| Crystal | Symmetry | System | lab value | Theory | Remark | Result |
|---|---|---|---|---|---|---|
| ordered Mg<sub>0.25</sub>Cd<sub>0.75</sub>Se<sub>0.25</sub>Te<sub>0.75</sub> | Amm2 | neutral vacancy on the Se sublattice, 32-atom host supercell | - | HSE06 | - | calculated largest energy gap near the Fermi level 1.837 eV; calculated energy of the lowest unoccupied state relative to the highest occupied state 1.837 eV |
| RbSrSb | P4/nmm | Bi substitutional on Sb, site fraction 1/8 | - | HSE06 | - | calculated largest energy gap near the Fermi level 1.720 eV; calculated energy of the lowest unoccupied state relative to the highest occupied state 1.720 eV |
| SrPb2Te3 | C2/m | In substituting for Pb, 1 in 10 | - | r²SCAN | - | calculated largest energy gap near the Fermi level 0.896 eV; calculated energy of the lowest unoccupied state relative to the highest occupied state 0.000 eV |
| ordered Ga<sub>0.25</sub>Al<sub>0.75</sub>As<sub>0.75</sub>Sb<sub>0.25</sub> | Amm2 | - | - | r²SCAN+SOC | - | calculated largest energy gap near the Fermi level 0.443 eV; calculated energy of the lowest unoccupied state relative to the highest occupied state 0.443 eV |
| LiSr<sub>3</sub>TaO<sub>6</sub> | R-3c | - | - | HSE06 | - | calculated largest energy gap near the Fermi level 5.422 eV; calculated energy of the lowest unoccupied state relative to the highest occupied state 5.422 eV |
| MgAl2O4 | Cmcm | Ta substituting for Mg, 1 in 10 | - | r²SCAN | - | calculated largest energy gap near the Fermi level 4.521 eV; calculated energy of the lowest unoccupied state relative to the highest occupied state 1.191 eV |
| YSc<sub>2</sub>InN<sub>4</sub> | C2/m | - | - | HSE06 | - | calculated largest energy gap near the Fermi level 1.823 eV; calculated energy of the lowest unoccupied state relative to the highest occupied state 1.823 eV |
| Ga7Te10 | R32 | Al substituting for Ga (site 1 of 3), 1 in 14 | - | r²SCANh | - | calculated largest energy gap near the Fermi level 1.702 eV; calculated energy of the lowest unoccupied state relative to the highest occupied state 1.702 eV |
| monoclinic ZnAs<sub>2</sub> | - | - | band gap = 0.92 eV | LDA | - | calculated largest energy gap near the Fermi level 0.200 eV; calculated energy of the lowest unoccupied state relative to the highest occupied state 0.200 eV |
| ordered ZnSe<sub>0.125</sub>Te<sub>0.875</sub> | Cm | neutral vacancy on the Te sublattice (site 4 of 5), 32-atom host supercell | - | evGW@r²SCAN | - | calculated largest energy gap near the Fermi level 2.087 eV; calculated energy of the lowest unoccupied state relative to the highest occupied state 2.087 eV |
| Fr<sub>2</sub>AsP<sub>2</sub> | Fmmm | neutral vacancy on the Fr sublattice (8-fold site), 30-atom host supercell | - | PBEsol | - | calculated largest energy gap near the Fermi level 0.655 eV; calculated energy of the lowest unoccupied state relative to the highest occupied state 0.000 eV |
| MgSc<sub>2</sub>HfO<sub>6</sub> | R3 | neutral Sc self-interstitial, 40-atom host supercell | - | PBEsol0 | - | calculated largest energy gap near the Fermi level 4.917 eV; calculated energy of the lowest unoccupied state relative to the highest occupied state 0.000 eV; total magnetization of the cell 1 μ_B; maximum atom-resolved spin moment 0.163 μ_B |
| Sr<sub>2</sub>AgAuO<sub>4</sub> | C2/m | Ca substitutional on Sr, site fraction 1/6 | - | DD-r²SCANH | - | calculated largest energy gap near the Fermi level 2.897 eV; calculated energy of the lowest unoccupied state relative to the highest occupied state 2.897 eV |
| ordered Sn<sub>0.75</sub>Ge<sub>0.25</sub>O<sub>2</sub> | Cm | neutral vacancy on the O sublattice (site 5 of 8), 36-atom host supercell | - | DD-r²SCANH | - | calculated largest energy gap near the Fermi level 3.759 eV; calculated energy of the lowest unoccupied state relative to the highest occupied state 3.759 eV |
| Lu<sub>2</sub>Si<sub>2</sub>O<sub>7</sub> | C2/m | Rh substitutional on Si, 25% Rh substitution | undoped Lu2Si2O7 (C2/m): optical gap = 7.15 eV (10 K, exciton peak in synchrotron VUV luminescence excitation) | PBEsol | doubtful | calculated largest energy gap near the Fermi level 0.771 eV |
| LiCaCl3 | R3c | neutral Li-on-Ca antisite, 40-atom cell | - | PBEsol | doubtful: the moment doesn't fit the electron count, so bands are partly filled on this k-mesh | calculated largest energy gap near the Fermi level 5.741 eV; calculated energy of the lowest unoccupied state relative to the highest occupied state 0.000 eV |
| CuInHfSe<sub>4</sub> | Imma | - | - | HSE06 | - | calculated largest energy gap near the Fermi level 0.916 eV; calculated energy of the lowest unoccupied state relative to the highest occupied state 0.916 eV |
| AuAgF<sub>6</sub> | P312 | - | - | HSE12s | - | calculated largest energy gap near the Fermi level 3.122 eV; calculated energy of the lowest unoccupied state relative to the highest occupied state 3.122 eV |
| ordered Cd<sub>0.75</sub>Zn<sub>0.25</sub>S<sub>0.25</sub>Se<sub>0.75</sub> | Pm | neutral Zn antisite on the Cd site (site 3 of 3), 32-atom host supercell | - | r²SCAN0 | - | calculated largest energy gap near the Fermi level 2.528 eV; calculated energy of the lowest unoccupied state relative to the highest occupied state 2.528 eV |
| reidite (ZrSiO<sub>4</sub>) | - | Cu substitutional on Si, site fraction 1/4 | undoped ZrSiO4 (I41/amd): band gap = 7.1 eV (estimate from synchrotron-excited luminescence spectra) | M06-SX | - | calculated largest energy gap near the Fermi level 4.339 eV; calculated energy of the lowest unoccupied state relative to the highest occupied state 1.662 eV; total magnetization of the cell 1 μ_B; maximum atom-resolved spin moment 0.317 μ_B |
| AgGeTaO<sub>5</sub> | C2/c | - | - | HSE06 | - | calculated largest energy gap near the Fermi level 3.950 eV; calculated energy of the lowest unoccupied state relative to the highest occupied state 3.950 eV |
| BS<sub>2</sub> | P2<sub>1</sub>/c | Ge substitutional on B (site 2 of 2), site fraction 1/8 | - | LDA | - | calculated largest energy gap near the Fermi level 1.301 eV; calculated energy of the lowest unoccupied state relative to the highest occupied state 0.000 eV |
| InBiTe | Pnma | Sb substitutional on Te, site fraction 1/8 | - | PBEsol+D3 | doubtful | calculated largest energy gap near the Fermi level 0.317 eV |
| InGa<sub>2</sub>P<sub>3</sub> | P-4m2 | B substitutional on Ga (site 2 of 2), site fraction 1/16 | - | HSE06 | - | calculated largest energy gap near the Fermi level 1.737 eV; calculated energy of the lowest unoccupied state relative to the highest occupied state 1.737 eV |